Computed values

PbZrO2Se [P4/mmm] by PBEsol => calculated minimum direct band gap 1.009 eV
Hf$_{3}$ZrO$_{8}$ [Pmm2, no. 25], uniaxial strain ∥ [001]: +1%, transverse dimensions constant by PBEsol => calculated minimum direct band gap 4.470 eV
Pb3ZrTi2O9 [Cm], +1% biaxial strain in the (001) plane by PBEsol0 => calculated minimum direct band gap 4.583 eV
Ba$_{2}$HfPbO$_{6}$ [P4/mmm, no. 123], +3% (001) biaxial strain by HSE06@PBE => calculated minimum direct band gap 1.688 eV
Y$_{3}$TaO$_{7}$ [C222$_{1}$, no. 20] by PBEsol => calculated minimum direct band gap 3.753 eV
B$_{2}$Nb$_{2}$SO$_{7}$ [Cm, no. 8] by PBE0@PBE => calculated minimum direct band gap 3.227 eV
ZrSi$_{2}$O$_{6}$ [C222, no. 21], +3.6% (001) biaxial strain by PBE => calculated minimum direct band gap 5.122 eV
Cu$_{2}$In$_{2}$S$_{3}$Se [C2, no. 5], uniaxial strain ∥ [010]: +1%, transverse dimensions constant by r2SCANh+D4 => calculated minimum direct band gap 0.898 eV [expt.: CuInSe0.5S1.5 (alloy, I-42d): band gap = 1.33 eV (film, 295 K, optical transmission)]